First-principles data

Compound; Symmetry; Case; Method; Remark; Result; lab value
HgZnCl4; -; sheet; LDA; -; electron affinity 5.31 eV; -
cubic Cu2O (cuprous oxide); Pn-3m, no. 224; biaxially strained by +2.4% in the (111) plane; PW91; -; calculated minimum direct energy gap 0.441 eV; unstrained Cu2O (Pn-3m): band gap = 2.1 eV (direct)
1T-SnSSe; -; -; rSCAN; -; calculated minimum direct energy gap 1.595 eV; -
tetragonal Ni2AlFe; P4/mmm, no. 123; -; r2SCAN; -; net magnetic moment μ 0.98 μ_B/atom; -
hexagonal NbMoNi6; P-6m2, no. 187; -; SevenNet-0 (machine-learned potential); -; bulk modulus 210 GPa; -
C15 Laves phase TaV2; -; biaxially strained by +2.4% in the (001) plane; PET-OMAD-S (machine-learned potential); -; "elastic strain energy 10.95 meV atom⁻¹; ⟨σ∥⟩ (tension positive) 4.862 GPa"; -
orthorhombic TiMoN; F222, no. 22; -; PET-OMat-S (machine-learned potential); -; relative energy vs. Imma ordering 0.299 meV atom⁻¹; -
rhombohedral ScInN2; R-3m, no. 166; under an applied pressure of 6 GPa; r2SCAN; -; static dielectric constant ε0 34.8; -
Ni2Ge; P63/mmc; at 5 GPa; PBE; -; mean atomic volume 11.6 Å^3/atom; -
rhombohedral MgHgS2; R3m, no. 160; biaxially strained by +3% in the (0001) plane; LDA; -; calculated minimum direct energy gap 0.594 eV; -
trigonal In5ScN6; P31m, no. 157; -; PBEsol; -; wavenumber of the lowest-lying optical phonon at the Brillouin zone centre (negative if imaginary) 89.32 cm^-1; -
tetragonal VTeF2; P4/mmm, no. 123; same cell size and shape as TaTeF2; WC; -; "D(E) averaged from about 0.2 eV below to about 0.2 eV above EF 0.850 states/eV per atom; mean Fermi speed 2.287 10⁵ m/s; spin polarization near EF 75.26 %; largest single-site spin moment (m_max) 1.692 μB"; -
rhombohedral Al4C3; R-3m; +4.5% biaxial strain in the (0001) plane; HSE06; -; calculated minimum direct energy gap 2.701 eV; -
hexagonal GaInO3; P63/mmc, no. 194; -; PBE; -; calculated Eg 1.30 eV; GaInO3 (β-Ga2O3 type, C2/m): band gap = 3.3 eV (approximate)
orthorhombic lanthanum vanadite; -; ferromagnetic; PBE; doubtful; largest single-site spin moment (m_max) 1.759 μB; LaVO3 (Pnma): ordered moment = 1.3 μB (for V, roughly, by neutron scattering)
cubic potassium tantalate; -; P4/mbm before relaxation; vdW-DF-cx; doubtful: it includes the strain energy of another functional's geometry; E_form -2.84 eV/atom; formation enthalpy = -1408 kJ/mol, or -2.919 eV/atom (perovskite, powder, calorimetry)
trigonal GeSiO4; P321, no. 150; -; HSE06@PBE; -; calculated Eg 5.86 eV; -
SnGeSb4Te8; -; 2D sheet, uniaxial strain of +2% parallel to the shortest primitive vector; HSE03; -; calculated minimum direct energy gap 0.946 eV; -
hexagonal Zr2TaNbN4; P-6m2, no. 187; +1.5% biaxial strain parallel to (11-20), zero out-of-plane strain; PET-OMat-S (machine-learned potential); -; "elastic strain energy 10.13 meV atom⁻¹; ⟨σ∥⟩ (tension positive) 9.075 GPa"; -
Pb6Ge5Sn; P3m1; -; MACE-MPA-0 (machine-learned potential); doubtful: it relaxed to a cell whose proportions differ from the given one's by over 8%; E_form 0.21 eV/atom; -
MgHgZn3Se5; R3m; -; PBE+D3; doubtful: the cell isn't fully relaxed; hole effective mass mh* harmonically averaged over directions 0.214 m_0; -
monoclinic AgCuAsS3; Cc, no. 9; -; MACE-MPA-0 (machine-learned potential); without LO-TO splitting; highest-frequency Γ mode without LO–TO splitting 326 cm^-1; -
α-CsReO4; I41/amd; -; r2SCAN+rVV10; -; me* 2.25 m_0; -
rhombohedral GaAlS3; R-3, no. 148; -; PBEsol; -; wavenumber of the lowest-lying optical phonon at the Brillouin zone centre (negative if imaginary) 87.27 cm^-1; -